DFT results

We ran DFT-r2SCAN on cubic Lu4Ru7Ge6 (Im-3m) and found that its spectral width of the hyperbolic region is 0.00 eV, its C*ab is 6, its lightness in CIE L*a*b* colour space is 78, its CIELAB a* is 1, its b* is 6 and its lowest principal plasma energy is 2.29 eV.
We ran DFT-HSE06 on NdCu3S3 (P-31m) (remark: 4f levels left out) and found that its calculated Eg is 2.05 eV.
When orthorhombic LiSrSb (Pnma) is calculated with strained cells' stresses (r²SCAN), the P-wave modulus (AMSET input) is 73 GPa.
As measured, LiNb3O8 (P21/c) has a volume of 11.39 Å³/atom (diffraction). We ran DFT-HSE06 on LiNb3O8 (P21/c) and found that its atomic volume is 11.4 Å^3/atom.
We ran r²SCAN0 on phoenicochroite (Pb2CrO5) and found that its high-frequency relative permittivity is 4.35, its lowest zone-centre optical mode frequency is 40 cm^-1 and its wavenumber of the highest vibrational mode at the Brillouin zone center with TO–LO splitting is 1011 cm^-1.
When triclinic LiGeTe2 (P-1) is calculated with DFT-r2SCAN, the bulk elastic modulus is 19 GPa.
When monoclinic Li2Ni3F8 (C2/m) (temperature: 300, mass of: Ni, mass: 7.0) is calculated with Boltzmann equation in r²SCAN, with Ni's mass set to 7 (remark: without scattering by spins), the b-direction κph at 300 K from the Peierls–Boltzmann equation at the r²SCAN level, with one element assigned a different atomic mass is 14.73 W/m·K and the lattice thermal conductivity along the c axis at 300 K (BTE, r2SCAN, one element's mass modified) is 16.10 W/m·K.
When trigonal TiTa6Nb2 (P-3m1) is calculated with DFT-r2SCAN, the magnetic moment per atom is 0.00 μ_B/atom.
We ran rev-vdW-DF2 on Sc2InN (P63/mmc) and found that its heat of formation is -1.30 eV per atom.
We ran r²SCAN+rVV10 on CuCdAlTe3 (I-42d) and found that its heat of formation is -0.42 eV per atom.
When cubic Ca6HfO8 (Fm-3m) is calculated with DFT-r2SCAN, the highest principal lattice thermal conductivity (LTC) at 300 K from an r2SCAN phonon BTE calculation is 7.53 W/m·K and the r2SCAN gain in phonon thermal conductivity at 300 K with all elements monoisotopic is 0.85 %.
When the (101) surface of CdSiP2 (I-42d) is calculated with r²SCAN+rVV10 (remark: perhaps lowered by a distortion), the surface energy is 1.11 J/m^2.
When hexagonal ScZnIn (P-62m) is calculated with DFT-r2SCAN, the heat of formation is -0.41 eV per atom.
We ran DFT-r2SCAN on monoclinic Ni3Pt2B2 (C2/c) and found that its ρ_calc is 13.07 g/cm³, its energy relative to competing phases is 54 meV/atom, its E_coh is 5.58 eV per atom and its DOS at EF is 0.38 per eV per atom.
When the (112) surface of γ''-NbNi3 (I4/mmm) (no spin) is calculated with DFT-r2SCAN, the work function φ is 4.80 eV.
We ran DFT-r2SCAN on hexagonal ZrFe3 (P63/mmc) and found that its atomic volume is 14.3 Å^3/atom.